First-principles data

With r2SCAN meta-GGA, we obtain for cubic Pd3In (space group #225) (in the Pd3Al lattice) an electronic density of states near the Fermi level (within about 0.2 eV) of 0.344 states/eV per atom and an average vF of 7.604 10⁵ m/s.

Calculations on tetragonal ordered Hg0.6Zn0.4S (space group #119) (uniaxially strained by +0.5% along [001]) with HSE06 hybrid DFT yield a calculated Eg^dir of 1.265 eV, a ΔE vs. the undeformed cell of 0.073 meV per atom and a σ_uniaxial (tensile > 0) of 0.197 GPa.

When Mg2FeH6 (Fm-3m) is measured, the highest zone-centre phonon is 1873 cm⁻¹ (Raman and inelastic neutron scattering). With DFT (PBEsol), we obtain for cubic Mg2FeH6 (space group #225) (remark: without LO-TO splitting) a highest phonon wavenumber at q = 0 (without LO–TO splitting) of 1924 cm⁻¹.

Calculations on NaIn4I5 (space group R-3m) (+1.2% biaxial strain in the (0001) plane) with DFT (PBEsol) yield a ΔE vs. the undeformed cell of 0.493 meV per atom and an average of the two in-plane principal stresses (tension taken as positive) of 0.171 GPa.

With HSE06 hybrid DFT, we obtain for tetragonal Mg3Cu4In (space group #139) (remark: without LO-TO splitting) a highest phonon wavenumber at q = 0 (without LO–TO splitting) of 282 cm⁻¹.

With PET-MAD-S 1.6 (machine-learned potential), we obtain for monoclinic MoV3S6Se2 (space group #12) (remark: without LO-TO splitting) a highest phonon wavenumber at q = 0 (without LO–TO splitting) of 389 cm⁻¹.

With HSE06+BSE, we obtain for tetragonal LiAlSe2 (space group #122) a refractive index at 589 nm including excitonic effects of 2.415.

Calculations on Mg4ZnSeTe4 (space group Cm) (+0.75% biaxial strain in the (001) plane) with SevenNet-l3i5+D3(BJ) (machine-learned potential) yield a mean atomic volume of 30.7 Å³/atom.

Calculations on MnBiO4 (space group I41/amd) (spins 90° spiral) with HSE06 hybrid DFT yield a calculated band gap of 1.20 eV.

Calculations on orthorhombic Cu2CdSiTe4 (space group #40) with r2SCAN meta-GGA (remark: doubtful) yield a conduction-band effective mass of 0.27 m0.

Calculations on BaPb2Te3 (space group P-3m1) (-0.5% biaxial strain in the (0001) plane) with MACE-MPA-0 (machine-learned potential) yield a mean atomic volume of 38.1 Å³/atom.

Calculations on bromoform (CHBr3) (space group #173) with DFT-LDA yield a mean atomic volume of 19.6 Å³/atom.

With MACE-MPA-0 (machine-learned potential), we obtain for Nb4B2GeSe (space group P-6m2) an elastic modulus C44 of 91.11 GPa, a polycrystalline Poisson's ratio ν (Hill average) of 0.276, an isotropic aggregate VP of 5.759 km s⁻¹, a shear sound speed (polycrystalline) of 3.204 km s⁻¹ and a Debye temperature from elastic wave velocities of 431.9 K.

With WC, we obtain for orthorhombic PdAu4 (space group #71) an electronic density of states near the Fermi level (within about 0.2 eV) of 0.317 states/eV per atom.

Calculations on tetragonal NaFeS2 (space group #122) (in the AgFeS2 lattice) with r2SCAN meta-GGA yield a magnetic moment of 0.00 μB per atom.

With DFT (PBEsol), we obtain for Mn2GeSe4 (space group I-42m) (-2.4% uniaxial strain along [001]) an average transverse strain of 1.514 %.